DFT results

* α-Al(110) grown on hexagonal AlB<sub>2</sub>(10-11), coincidence cell 4: r2SCAN+rVV10 work of separation 1.73 J/m², shortest distance across 2.14 Å, contact potential -0.364 eV
* hexagonal C(0001) grown on tetragonal BaTiO<sub>3</sub>(100): r2SCAN+rVV10 (remark: this method failed a lab check: work of separation) work of separation 0.433 J/m²
* hexagonal Re(0001) grown on cubic BaS(100), coincidence cell 2: r2SCAN+rVV10 shortest distance across 2.54 Å, interface dipole 2.95 eV
* cubic LaTe(100) grown on rutile IrO<sub>2</sub>(110): r2SCAN+rVV10 work of separation 3.48 J/m², shortest distance across 2.40 Å, contact potential -3.03 eV
* orthorhombic SrV<sub>2</sub>O<sub>6</sub>(100)/trigonal Ge<sub>2</sub>Sb<sub>2</sub>Te<sub>5</sub>(0001) heterojunction: r2SCAN+rVV10 with HSE06 band edges valence offset (film less substrate) -3.80 eV, conduction offset (film less substrate) 0.0735 eV
* tetragonal V<sub>3</sub>B<sub>2</sub>(110)/trigonal Nd<sub>2</sub>O<sub>2</sub>Se(01-11) interface: r2SCAN+rVV10 with HSE06 band edges (remark: this method failed a lab check: a barrier's change between two metals on one substrate; 4f levels left out) electron barrier 0.684 eV, hole barrier 2.30 eV
* cubic YB<sub>6</sub>(111) grown on orthorhombic Ag<sub>2</sub>SO<sub>4</sub>(001): r2SCAN+rVV10 (remark: this method failed a lab check: work of separation) work of separation 1.54 J/m²
* I-4 ZnGa2S4(100) on P63mc AlN(11-20): r2SCAN+rVV10 work of separation 0.472 J/m², shortest distance across 2.41 Å, interface dipole -0.565 eV
* cubic SrTiO<sub>3</sub>(110) grown on trigonal Si<sub>3</sub>N<sub>4</sub>(10-10): r2SCAN+rVV10 work of separation 3.22 J/m², shortest distance across 1.65 Å, interface dipole -3.27 eV
* cubic CsPbCl<sub>3</sub>(100)/tetragonal ZnGa<sub>2</sub>Se<sub>4</sub>(100) heterojunction: r2SCAN+rVV10 with HSE06 band edges valence offset (film less substrate) 1.92 eV, conduction offset (film less substrate) 1.04 eV
* Mo<sub>0.75</sub>W<sub>0.25</sub>S<sub>2</sub>/MoTe<sub>2</sub> heterobilayer: HSE06 with r2SCAN's spin-orbit shift calculated lower sheet's gap 1.37 eV, calculated upper sheet's gap 2.06 eV
* lead orthovanadate (R-3m): r2SCAN volume 14.5 Å³ per atom [lab value: volume = 16.27 Å³/atom (diffraction)]
* scheelite-type CaZnF<sub>4</sub>(001)/orthorhombic Ta<sub>3</sub>N<sub>5</sub>(110) heterojunction: r2SCAN+rVV10 with HSE06 band edges valence offset (film less substrate) -4.58 eV, conduction offset (film less substrate) 1.01 eV
* MoSi<sub>2</sub>N<sub>4</sub>/HfSeS heterobilayer: r2SCAN+rVV10 with HSE06 band edges (remark: this method failed a lab check: barrier for holes) hole barrier from the lower sheet into the upper -0.191 eV
* hexagonal Pd<sub>2</sub>Si(0001) grown on hexagonal Sm(0001): r2SCAN+rVV10 work of separation 3.64 J/m², shortest distance across 2.94 Å, contact potential 1.27 eV
* α-Al(111) grown on tetragonal TlInTe<sub>2</sub>(100): r2SCAN+rVV10 shortest distance across 2.81 Å, interface dipole -0.445 eV